Q: What does r2SCAN give for K3GeSe3 in C2/m?
A: The V/N is 31.7 Å³/atom.

Task: estimate the PBEsol result for NaSr2LaS4 in P2/m.
Answer: bulk modulus B 52 GPa

Q: What does r2SCAN give for WMo2 in P-1 (-3% (010) biaxial strain)?
A: The maximum first-shell Mo–neighbour separation r_max is 2.803 Å and the ε⊥ (normal to the (010) plane) is 2.860 %.

Task: estimate the PET-OMAD-S (machine-learned potential) result for AuIn5 in P4/mmm.
Answer: wavenumber of the lowest-lying optical phonon at the Brillouin zone centre (negative if imaginary) 15.88 cm⁻¹

Task: estimate the optPBE-vdW result for CsRbLi2Te2 in P4mm.
Answer: V/N 34.4 Å³/atom

Q: What does PBEsol give for BaCu2O2 in I4_1/amd?
A: The V/N is 16.0 Å³/atom.
Experimentally, BaCu2O2 (I41/amd) has a volume of 16.48 Å³/atom (diffraction).

Q: What does PBE0-1/3 give for macedonite (lead titanium oxide) (shear strain of +1.2% between the [100] and [001] directions)?
A: The calculated band gap Eg is 4.36 eV.

Q: What does r2SCAN give for CaMnC2O6 in R-3?
A: The V/N is 11.2 Å³/atom.

Task: estimate the PBEsol result for AgCu3 in Pmmm.
Answer: electron-phonon coupling constant λ 0.140 and electron MFP at 300 K 35.75 nm

Q: What does MS0 give for In3Al2P3As2 in R3m (under 6 GPa pressure)?
A: The calculated band gap Eg is 1.26 eV.

Task: estimate the HSEsol result for MgNb2Ni3 in P4/mmm.
Answer: V/N 13.4 Å³/atom

Q: What does PBEsol give for L12 TiCo3 in Pm-3m (-2.4% biaxial strain in the (110) plane) (remark: doubtful: the cells may be in different spin or electronic states, so their differences needn't come from the stated change)?
A: The electronic DOS in a window of about ±0.2 eV centered on the Fermi energy is 1.304 states/eV per atom, the Fermi velocity averaged over the Fermi surface is 2.468 10⁵ m/s, the spin polarization near the Fermi level is -14.70 %, the ΔE vs. the undeformed cell is 7.123 meV atom⁻¹ and the average of the two in-plane principal stresses (tension taken as positive) is -9.414 GPa.

Task: estimate the r2SCAN result for Zn5SSe4 in I-4m2.
Answer: average electron effective mass 0.14 mₑ

Q: What does HSE06 give for Y2Rh2Sb in Immm?
A: The calculated band gap Eg is 0.00 eV.

Q: What does PBEsol+DMFT give for vanadium(IV) sulfide (VS2) in R3m (uniaxially strained by -3.6% along [1-100], zero transverse strain)?
A: The largest local d moment surviving at long times in the paramagnet is 0.413 μB, the maximum short-time (τ = 0) d-shell moment is 1.796 μB and the mass enhancement factor is 1.414.

Task: estimate the r2SCAN-L result for CrFeCoSi in F-43m (remark: doubtful).
Answer: total magnetic moment per atom 0.74 μB per atom
Experimentally, CrFeCoSi (alloy, Fm-3m) has a saturation moment per atom of 0.705 μB (saturation magnetization).

Task: estimate the r2SCAN result for Sc2AgF8 in C2/m.
Answer: ⟨dNN⟩ (Sc site, 8-fold coordination) 2.157 Å

Task: estimate the PBEsol result for LiYSe2 in R3m.
Answer: average electron effective mass 0.58 mₑ

Task: estimate the HSE06 result for dinickel orthosilicate spinel (-1.6% (110) biaxial strain).
Answer: calculated band gap Eg 4.56 eV

Q: What does HSE06+D3(BJ) give for Hf2TaReS4Se4 in C2/m?
A: The V/N is 19.9 Å³/atom.

Q: What does PBEsol give for Ca2PtB in R3m?
A: The formation energy from the elements is -0.42 eV/atom.

Q: What does HSE06 give for CrB-type YSi in Cmcm (-4.5% uniaxial strain along [010], other dimensions held)?
A: The wavenumber of the lowest-lying optical phonon at the Brillouin zone centre (negative if imaginary) is 164.8 cm⁻¹.

Task: estimate the HSE06 result for GaAlPSb in I2_12_12_1.
Answer: V/N 24.5 Å³/atom

Task: estimate the HSE06 result for potassium auride (KAu) in P-6m2.
Answer: crystallographic density Dx 4.929 g/cm^3, average nearest-neighbor distance 3.421 Å, length of lattice vector a 4.666 Å, unit-cell parameter c 4.217 Å and ⟨dNN⟩ (K site, 6-fold coordination) 3.421 Å

Q: What does rVV10 give for Hf3SSeTe4 in P3m1?
A: The V/N is 28.9 Å³/atom.

Task: estimate the PBEsol result for In4NAs3 in Amm2.
Answer: wavenumber of the lowest-lying optical phonon at the Brillouin zone centre (negative if imaginary) 34.89 cm⁻¹

Q: What does PBEsol give for CeCuGe in P6_3/mmc (+1.6% (0001) biaxial strain)?
A: The wavenumber of the lowest-lying optical phonon at the Brillouin zone centre (negative if imaginary) is 52.47 cm⁻¹.

Q: What does AM05+U give for Na2ZnSnTe4 in I-4?
A: The calculated Eg^dir is 1.309 eV.

Task: estimate the HSE06+D3 result for PtN2O2 in R-3m.
Answer: calculated Eg^dir 4.012 eV

Q: What does HSE06 give for yttrium sulfofluoride (YSF) in Pnma?
A: The calculated band gap Eg is 4.22 eV.

Q: What does r2SCAN+D3(BJ)-ATM give for Li4TeS3 in P1 (remark: doubtful: it includes the strain energy of another functional's geometry)?
A: The alloy formation enthalpy from the P-1 parent compounds LiS and LiTe is 29.81 meV atom⁻¹.

Q: What does PBEsol give for CsRb3Pt2H4 in Amm2?
A: The bulk modulus B is 17 GPa.